{"formula": "MnFe3N4", "sg": "P-43m", "xc": "PET-OMat-S (machine-learned potential)", "volume [Å³ per atom]": 9.5}
{"formula": "W2MoPt", "sg": "R-3m", "xc": "hybrid DFT (HSE06)", "calculated band gap [eV]": 0.00}
{"formula": "silver", "sg": "R-3m", "xc": "DFT (PBEsol)", "volume [Å³ per atom]": 16.6, "measured": "Ag (Fm-3m): volume = 17.06 Å³/atom (diffraction)"}
{"formula": "Re5In", "sg": "Cmmm", "xc": "optB88-vdW", "volume [Å³ per atom]": 15.8}
{"formula": "Sr12Si3GeO4", "sg": "Pm", "case": "-3% uniaxial strain along [001]", "xc": "DFT (r2SCAN)", "lattice constant a [Å]": 7.195, "lattice constant b [Å]": 10.15, "lattice constant c [Å]": 6.941, "density [g/cm³]": 4.167, "mean distance to the nearest neighbour [Å]": 2.665, "shortest distance from Sr to its first shell of neighbours [Å]": 2.522}
{"formula": "Hf2TiVO8", "sg": "Pmmm", "xc": "DFT (PBEsol)", "volume [Å³ per atom]": 11.2}
{"formula": "In5Ga2As2Sb5", "sg": "R3m", "case": "under an applied pressure of 3 GPa", "xc": "DFT (r2SCAN)", "lattice constant a [Å]": 4.381, "lattice constant c [Å]": 75.39, "density [g/cm³]": 5.853, "mean distance to the nearest neighbour [Å]": 2.638, "shortest distance from In to its first shell of neighbours [Å]": 2.600, "longest distance from In to its first shell of neighbours [Å]": 2.797}
{"formula": "Ca2Pd6Ga", "sg": "C2/m", "case": "uniaxial [100] strain of -2%", "xc": "hybrid DFT (HSE06)", "volume [Å³ per atom]": 18.1}
{"formula": "BaSrLi2S2F2", "sg": "P4mm", "xc": "DFT (PBEsol)", "hole mass (harmonic mean over directions) [m_e]": 0.966}
{"formula": "molybdenum mononitride", "sg": "P63/mmc", "case": "-1.5% (11-20) biaxial strain", "xc": "DFT (r2SCAN)", "strain normal to the (11-20) plane [%]": 1.104}
{"formula": "KLi2LaBi2", "sg": "P-3m1", "xc": "DFT (PBEsol)", "density [g/cm³]": 5.686, "mean distance to the nearest neighbour [Å]": 3.034, "lattice constant a [Å]": 4.847, "lattice constant c [Å]": 8.754, "mean distance from the K site to its 14 nearest neighbours [Å]": 3.796}
{"formula": "magnesium telluride", "sg": "F-43m", "case": "under an applied pressure of 4.5 GPa", "xc": "DFT (PBEsol)", "hole mass (harmonic mean over directions) [m_e]": 0.405}